Formula  Space group  Case  Functional  Remark  Result  expt.
Ag2Cu3InSn2  #6  at 1.5 GPa  GGA-PBE  -  density of electronic states g(E) within roughly 0.2 eV on either side of the Fermi level 0.355 states/eV per atom  -
ordered In0.25Ga0.75Se  #156  -  PBE+D3(BJ)  -  harmonic average of the effective mass of holes over crystal directions 0.171 m0; VRH shear modulus G 18.00 GPa; Hill-averaged Young's modulus 45.07 GPa; C11 83.73 GPa; C12 24.49 GPa  -
Ga2NAs  #156  -  PBE+D3(BJ)  -  calculated band gap 0.00 eV  -
Cu3SbSe4  #160  at 3 GPa  GGA-PBE  -  density of electronic states g(E) within roughly 0.2 eV on either side of the Fermi level 0.556 states/eV per atom  -
Mg2CdCaTe4  #8  -  SevenNet-0 (machine-learned potential)  -  minimum optical phonon frequency ω_min at the Γ point (imaginary modes negative) 28.92 cm^-1  -
RbKCa2F6  Fm-3m  +3% uniaxial strain along [001]  r²SCAN  -  mass per unit volume 2.952 g/cm^3; average nearest-neighbor distance 2.411 Å; shortest K nearest-neighbour distance 3.129 Å; longest K–neighbour distance in the first coordination sphere 3.183 Å; average Poisson strain -0.395 %  -
MnS  R-3m  -1.5% biaxial strain in the (10-10) plane  GGA-PBEsol  -  V/N 15.6 Å3/atom  unstrained MnS (F-43m): volume 21.95 Å³/atom (diffraction)
CoAgGe2  #31  at 3 GPa  DFT-LDA  -  density of electronic states g(E) within roughly 0.2 eV on either side of the Fermi level 0.384 states/eV per atom  -
ScGaO3  Pnma  -  GGA-PBE  -  E_f -2.62 eV/atom  -
ordered In2S0.5SeTe1.5  -  2D form  HSE06@PBE  -  calculated band gap 0.89 eV  -
LaScTa2O8  #8  -0.75% uniaxial strain along [001]  SevenNet-0 (machine-learned potential)  -  V/N 13.8 Å3/atom  -
B1 hafnium mononitride  -  -  r²SCAN  -  density of electronic states g(E) within roughly 0.2 eV on either side of the Fermi level 0.300 states/eV per atom; Fermi-surface average of vF 11.06 10⁵ m/s  -
ordered Hg0.5Zn0.5Se  #156  -  PET-OMat-S (machine-learned potential)  -  V/N 27.1 Å3/atom  -
B2 NiTi  -  -  PET-OMat-S (machine-learned potential)  -  bulk modulus K 154 GPa  bulk modulus 140 GPa (B2)
Ru  Fm-3m  -  DFT-LDA  -  C44 276.2 GPa; VRH Poisson's ratio 0.253; longitudinal sound velocity vl (polycrystalline) 7.049 km s⁻¹; polycrystalline shear wave velocity 4.053 km s⁻¹; Debye temperature derived from elastic moduli 568.7 K  Ru (P63/mmc): longitudinal speed of sound 6.53 km/s; Ru (hcp, P63/mmc): Poisson's ratio 0.25 (298 K, annealed), transverse speed of sound 3740 m/s; Ru (hexagonal, P63/mmc): Debye temperature 600 K (approximate)
indium(II) selenide  -  2D form  GGA-PBEsol  without LO-TO splitting  highest Γ-point phonon frequency 226 cm^-1  -
nickel(II) metavanadate  #2  -2% uniaxial strain along [001]  GGA-PBEsol  -  total magnetic moment per atom 0.22 Bohr magnetons per atom  -
tantalum(IV) oxide  #194  -  PBE+D3(BJ)  -  V/N 12.5 Å3/atom  TaO2 (I41/a): volume 11.31 Å³/atom (diffraction)
ordered Ba0.5Sr0.5CrO3  #225  -  GGA-PBEsol  -  total magnetic moment per atom 0.00 Bohr magnetons per atom  -
lead(IV) bromide  #215  -  GW (G0W0@PBE)  -  calculated band gap 1.50 eV  -
ordered Sn0.25Ge0.75O2  #47  -3% biaxial strain in the (001) plane  GGA-PBE  -  calculated smallest valence-to-conduction band gap at the same k-point 1.507 eV  -
AgAsS2  #148  -  GGA-PBE  -  calculated smallest valence-to-conduction band gap at the same k-point 1.233 eV  AgAsS2 (phase not stated): smallest direct gap 2.14 eV (293 K, photoconductivity spectral maximum)
iron orthoniobate  #65  -  GGA-PBEsol  not the ground state  total magnetic moment per atom 0.81 Bohr magnetons per atom  -
ZrNb5CN5  #99  -1.6% uniaxial strain along [001]  GGA-PBEsol  -  V/N 10.7 Å3/atom  -